Calculated properties

Formula & Symmetry & Case & Theory & Remark & Volume [Å³ per atom] & experiment \\
\hline
Al$_{2}$HfO$_{6}$Sr & R32, #155 & 1.5 GPa & DFT (r2SCAN) & - & 10.1 & - \\
BN & Fmm2 & -1.2% biaxial strain in the (010) plane & GFN1-xTB (tight binding) & - & 9.1 & unstrained BN (F-43m): volume 5.91 Å³/atom (diffraction) \\
HfO$_{7}$SnSr$_{3}$ & I4mm, #107 & - & DFT (PBEsol) & - & 14.3 & - \\
B$_{3}$Ge$_{3}$Sc & R3m, #160 & - & DFT (PBEsol) & - & 16.5 & - \\
Br$_{2}$Ni & P4$_{2}$/mnm, #136 & - & rev-vdW-DF2 & doubtful: a missing or small moment may come from starting with too little spin, or none & 21.8 & Br2Ni (R-3m): volume 24.21 Å³/atom (diffraction) \\
Mg4PbSiO8 & F-43m & - & SCAN & - & 10.6 & - \\
AuNi$_{2}$PtSi$_{4}$ & Pm, #6 & - & SevenNet-0 (machine-learned potential) & - & 14.3 & - \\
AuGeLu & P6$_{3}$mc, #186 & -0.75% [11$\bar{2}$0] uniaxial strain & AM05 & - & 19.5 & unstrained AuGeLu (P63mc): volume 19.68 Å³/atom (diffraction) \\
GeSb$_{4}$Si$_{2}$ & P2$_{1}$/m, #11 & - & PET-OMAD-S (machine-learned potential) & - & 31.3 & - \\
CdGeO$_{3}$ & R$\bar{3}$c, #167 & -1% biaxial strain parallel to (0001) & DFT (PBEsol) & - & 10.3 & unstrained CdGeO3 (C2/c): volume 13.41 Å³/atom (diffraction) \\
Ta6SnGe & Pm-3 & - & DFT (PBE) & - & 18.1 & - \\
α-Co & P6$_{3}$/mmc, #194 & - & revTPSS & - & 10.4 & volume 11.08 Å³/atom (diffraction) \\
NaCuCl2 & P4/mmm & - & PW91 & - & 19.5 & - \\
rutile HfO2 & P42/mnm & - & DFT (PBEsol) & - & 12.3 & HfO2 (P21/c): volume 11.53 Å³/atom (diffraction) \\
rhombohedral KNbO3 & R3m & - & DFT (PBEsol) & - & 12.8 & KNbO3 (P4mm): volume 12.98 Å³/atom (diffraction) \\
antiperovskite CInSc$_{3}$ & Pm$\bar{3}$m, #221 & - & DFT (PBEsol) & - & 18.2 & - \\
LaO$_{3}$Y & P3m1, #156 & -3.6% biaxial strain parallel to (11$\bar{2}$0) & DFT (PBE) & - & 14.7 & - \\
cubic SrTiO3 & Pm-3m & -4.5% biaxial strain in the (111) plane & rigid-ion Morse (force field) & - & 11.3 & unstrained SrTiO3 (Pm-3m): volume 11.91 Å³/atom (diffraction) \\
C$_{2}$SiV & P3m1, #156 & - & DFT (r2SCAN) & - & 10.9 & - \\
NbO$_{7}$Y$_{3}$ & Cmmm, #65 & - & WC & - & 13.3 & - \\
bayerite AlH$_{3}$O$_{3}$ & P2$_{1}$/c, #14 & - & MACE-MPA-0+D3(BJ) (machine-learned potential) & - & 7.3 & - \\
ordered Sn$_{0.25}$Si$_{0.25}$Ge$_{0.5}$ & R3m, #160 & - & PET-MAD-S 1.6 (machine-learned potential) & - & 25.0 & - \\
Bi$_{2}$Nb$_{2}$O$_{9}$Pb & I4/mmm, #139 & 8 GPa & PET-OMAD-S+D3(BJ) (machine-learned potential) & - & 12.3 & Bi2Nb2O9Pb (I4/mmm) at ambient pressure: volume 13.78 Å³/atom (diffraction) \\
cubic CdF$_{2}$ & - & 3 GPa & DFT (r2SCAN) & - & 12.8 & CdF2 (Fm-3m) at ambient pressure: volume 13.03 Å³/atom (diffraction) \\